First-principles data

Pb$_{6}$SSe$_{3}$Te$_{2}$ in C2/m; HSE06; theoretical largest energy gap near the Fermi level 0.880 eV; theoretical highest occupied to lowest unoccupied eigenvalue gap 0.880 eV
Bi$_{2}$SSb$_{2}$Te$_{5}$ in P2/m, isolated sheet, thickness of 2 layers; HSE06+D3; IP 5.3 eV
GeNdTi in P4/nmm; PET-OMat-S (machine-learned potential); cell volume per atom 23 A^3/atom [lab value: volume = 22.06 Å³/atom (diffraction)]
Au$_{2}$CaPd$_{3}$ in R$\bar{3}$m; PBEsol; C33 210.2 GPa; C44 35.40 GPa; VRH Poisson's ratio 0.378; isotropic aggregate V$_{P}$ 3.800 km s⁻¹; transverse acoustic velocity v$_{T}$ in polycrystalline form 1.682 km s⁻¹; Θ$_{D}$ (elastic) 220.8 K
BaTa2O6 in C2/m, W substituting for Ta, 1 in 12; r2SCAN (remark: doubtful: two programs disagree under PBEsol); max. atomic spin moment m$_{s}$ 0.416 Bohr magnetons
ClCsO$_{2}$Rb in Cm, (0 1 0) facet, film 7.3 angstroms in thickness; r2SCAN (remark: doubtful: the cells may differ in a second way, such as a distortion that only some of them made, so their differences needn't come from the stated change); E$_{vac}$ − E$_{F}$ 3.9 eV
CoFePt in P$\bar{6}$m2, (11$\bar{2}$0) facet, film 4.1 angstroms in thickness; r2SCAN; E$_{vac}$ − E$_{F}$ 4.8 eV
Cu$_{2}$GeS$_{3}$ (copper germanium sulfide) in Imm2, Se$_\text{S}$ (next to 3 Cu and 1 Ge), site fraction 1/15; SevenNet-0 (machine-learned potential); ΔE$_{sub}$ 0.2 eV